Simulation summary

* Ga3Fe13 (Amm2, no. 38), P = 5 GPa: DFT-r2SCAN calculated band gap 0.00 eV
* OsCl4 (Cmmm, no. 65), +2% isotropic strain within the (001) plane: PBE0 calculated band gap 2.83 eV
* Ga4CO4 (Cmc21, no. 36): PBEsol+D3(BJ) calculated band gap 2.73 eV
* BiIn (P4/nmm, no. 129), +0.8% isotropic strain within the (110) plane: DFT-HSE06 calculated band gap 0.00 eV
* AlCuCo (I4mm, no. 107): DFT-PBEsol calculated band gap 0.00 eV
* Ti3HfSi2C6 (P3m1, no. 156): rMS-RPBEl calculated band gap 0.90 eV
* Zn3Mg2S2Se3 (Imm2, no. 44), +2% isotropic strain within the (010) plane: DD-r2SCANH+SOC calculated band gap 3.35 eV
* PdSBr (C2/m), +1.5% biaxial strain in the (001) plane: evGW@r2SCAN calculated band gap 1.96 eV
* Ga2Te5 (Cmc21), +1.6% uniaxial strain along [100], other dimensions held: GW (G0W0 from r2SCAN) calculated band gap 1.30 eV [observed: Ga2Te5 (I4/m): smallest direct gap 1.36 eV (film, optical absorption corrected for scattering)]
* TiSrO3 (P4mm, no. 99): GW (G0W0 from PBE) calculated band gap 3.36 eV [observed: TiSrO3 (perovskite, Pm-3m): band gap 3.25 eV (ellipsometry)]
* HfZrSi2O8 (Pm): MS2 calculated band gap 4.61 eV
* ZnFe2W (P4/mmm, no. 123): HSE12 calculated band gap 0.00 eV
* Ga2AlTi6N3 (C2/c, no. 15): HSE12s calculated band gap 0.00 eV
* BiPd6Ca (Cmmm, no. 65), Cmmm ordering: DFT-HSE06 calculated band gap 0.00 eV
* Si2CGe (Pmc21), -1.5% biaxial strain in the (100) plane: DFT-r2SCAN calculated band gap 0.00 eV
* AlBa2O4 (I4/mmm, no. 139), in the unit cell of Ba2InO4: DFT-HSE06 calculated band gap 0.00 eV